DFT results

Crystal & Space group & measured & Functional & Cell volume per atom [Å^3/atom] \\
\hline
rhombohedral Mn2AlCr3Se8 & R-3m & - & r2SCAN+rVV10 & 21.4 \\
rhombohedral CdIn4Sb4S & R3m & - & r²SCAN & 33.4 \\
antiperovskite Mn3SnN & - & - & r²SCAN & 13.7 \\
monoclinic SrIrO4 & C2/c & - & r²SCAN & 15.1 \\
defect chalcopyrite CdGa2S4 & I-4 & volume = 22.37 Å³/atom (diffraction) & r2SCAN+U & 22.8 \\
rock-salt ScSe & Fm-3m & volume = 20.09 Å³/atom (diffraction) & r²SCAN & 20.4 \\
orthorhombic RbCu2S3 & Cmcm & - & r²SCAN & 21.9 \\
orthorhombic PrInO3 & Pnma & - & r2SCAN+rVV10 & 13.7 \\